Crystal	Symmetry	System	Theory	Result	observed
BiTaC2	P3m1	-	PBE+D3(BJ)	density 9.896 g/cm^3; ⟨d_NN⟩ 2.171 Å; lattice parameter along the a axis 3.588 Å; lattice constant c 18.70 Å; average distance from the Ta site to its first coordination shell 2.116 Å	-
MnFeCoPt	Pmm2	-	PBEsol	density 12.55 g/cm^3; ⟨d_NN⟩ 2.457 Å; lattice parameter along the a axis 2.626 Å; b lattice parameter 3.524 Å; lattice constant c 5.217 Å; mean distance between the platinum site and the 12 closest atoms 2.619 Å	-
orthorhombic ordered Cd0.5Zn0.5SnSb2	Aem2	-	PBE	density 5.423 g/cm^3; ⟨d_NN⟩ 2.739 Å; lattice parameter along the a axis 9.201 Å; b lattice parameter 9.182 Å; lattice constant c 13.08 Å	-
trigonal ordered Sn2Ge0.5Si0.5O4	P3m1	-	r2SCAN	density 5.157 g/cm^3; ⟨d_NN⟩ 1.939 Å; lattice parameter along the a axis 6.799 Å; lattice constant c 5.660 Å; mean distance between the tin site and the 6 closest atoms 2.521 Å	-
Ag2AuIn3Sn2	Pm	-	PBE	density 8.410 g/cm^3; ⟨d_NN⟩ 2.834 Å; lattice parameter along the a axis 5.690 Å; b lattice parameter 4.533 Å; lattice constant c 7.614 Å; interaxial angle β in the conventional cell 91.10 deg	-
monoclinic ordered CoGe0.5Si0.5	P21/m	-	PBEsol	density 7.563 g/cm^3; ⟨d_NN⟩ 2.280 Å; lattice parameter along the a axis 5.314 Å; b lattice parameter 3.001 Å; lattice constant c 6.019 Å; interaxial angle β in the conventional cell 90.17 deg	-
tetragonal perovskite BaTiO3	-	-	PBE	density 5.735 g/cm^3; ⟨d_NN⟩ 2.093 Å; lattice parameter along the a axis 3.996 Å; lattice constant c 4.228 Å; mean distance between the barium site and the 4 closest atoms 2.819 Å	density 6.017 g/cm³ (theoretical (fully dense) density), a = 3.999, c = 4.04 Å (powder XRD)
CdSe	Cmcm	-	rev-vdW-DF2	density 6.306 g/cm^3; ⟨d_NN⟩ 2.765 Å; lattice parameter along the a axis 3.917 Å; b lattice parameter 12.98 Å; lattice constant c 3.966 Å; mean distance between the cadmium site and the 5 closest atoms 2.810 Å	CdSe (P63mc): density 5.66 g/cm³
tetragonal LaRu2P2	I4/mmm	-	PBEsol	density 7.849 g/cm^3; ⟨d_NN⟩ 2.495 Å; lattice parameter along the a axis 4.016 Å; lattice constant c 10.57 Å; mean distance between the ruthenium site and the 4 closest atoms 2.317 Å	a = 4.025, c = 10.662 Å (ThCr2Si2-type tetragonal, powder X-ray diffraction)
hexagonal WSi	P-6m2	-	PBEsol	density 11.98 g/cm^3; ⟨d_NN⟩ 2.509 Å; lattice parameter along the a axis 3.111 Å; lattice constant c 3.503 Å; mean distance between the silicon site and the 6 closest atoms 2.509 Å	-
trigonal ordered Zn0.5Hg0.5Se0.5Te0.5	P3m1	-	PBEsol	density 6.910 g/cm^3; ⟨d_NN⟩ 2.547 Å; lattice parameter along the a axis 4.309 Å; lattice constant c 7.060 Å; mean distance between the zinc site and the 4 closest atoms 2.586 Å	-
rhombohedral LiMg2Cd3O8	R3m	-	PBEsol	density 4.994 g/cm^3; ⟨d_NN⟩ 2.046 Å; lattice parameter along the a axis 6.352 Å; lattice constant c 14.87 Å; mean distance between the cadmium site and the 6 closest atoms 2.188 Å	-
alpha-WO3	P4/nmm	external pressure of 8 GPa	r2SCAN	density 7.153 g/cm^3; ⟨d_NN⟩ 1.821 Å; closest interatomic contact involving tungsten 1.759 Å	WO3 (monoclinic, P21/c) at ambient pressure: density 7.2 g/cm³
TiSSe	P63mc	-	PBE+D3(BJ)	density 4.462 g/cm^3; ⟨d_NN⟩ 2.468 Å; lattice parameter along the a axis 3.380 Å; lattice constant c 11.96 Å; mean distance between the titanium site and the 6 closest atoms 2.495 Å	-
Co2NiPtGe2Si2	I4mm	-	PBEsol	density 9.384 g/cm^3; ⟨d_NN⟩ 2.390 Å; lattice parameter along the a axis 4.558 Å; lattice constant c 19.52 Å	-
MgAl2O4 spinel	Fd-3m	-1.5% biaxial strain in the (001) plane	PBEsol	density 3.597 g/cm^3; ⟨d_NN⟩ 1.911 Å; d_min(Al–first shell) 1.907 Å; distance from aluminum to the furthest atom in its first coordination sphere 1.934 Å; relative change in the (001) interplanar spacing 1.702 %	unstrained MgAl2O4 (Fd-3m): density 3.6 g/cm³